Computed values

PET-MAD-S 1.6+D3(BJ) (machine-learned potential) gives GaScYN3 (space group #8) a volume of 11.8 Å³/atom.
PBE+D3(BJ) predicts that SnZrHf2Se8 (space group #10) has a density of 6.709 g/cm³, a mean distance to the nearest neighbour of 2.683 Å, a lattice constant a of 6.541 Å, a lattice constant b of 3.741 Å, a lattice constant c of 12.13 Å and a β of the conventional cell of 90.69 °.
PBE gives Ni3Zn2O5 (space group #166) (NSP calculation) an energy relative to the ferromagnetic start of 273.6 meV per Ni atom.
Measurements on Ag (3-layer polytype, Fm-3m) find a Debye temperature of 215 K (calorimetric, fitted where Cm = half of 3R). Measurements on Ag (Fm-3m) find a transverse speed of sound of 1610 m/s (298 K). Measurements on Ag (fcc) find a longitudinal speed of sound of 3650 m/s (mode not stated in source). PBE predicts that hcp silver (space group #194) (relaxed from hcp) has a longitudinal speed of sound in a polycrystal of 3.580 km/s, a transverse speed of sound in a polycrystal of 1.675 km/s and an elastic Debye temperature of 214.9 K.
GW (G0W0 from PBEsol) gives magnesium sulfide (MgS) (space group #186) (-2.25% (11-20) biaxial strain) a calculated band gap of 4.98 eV.
Measurements on Sc (P63/mmc) find a volume of 25.00 Å³/atom (diffraction). PBEsol predicts that hcp scandium has a volume of 23.6 Å³/atom.
PET-OMAD-S (machine-learned potential) gives Ni5CoIr2Si8 (space group #6) (P = 1.5 GPa) a volume of 12.3 Å³/atom.
EAM (force field) gives NiCo2Fe2 (space group #160) a shear modulus (Hill average) of 47.55 GPa, a Young's modulus (Hill average) of 128.7 GPa, an elastic constant C11 of 256.7 GPa, an elastic constant C12 of 108.5 GPa, an elastic constant C13 of 76.56 GPa and an elastic constant C33 of 276.3 GPa.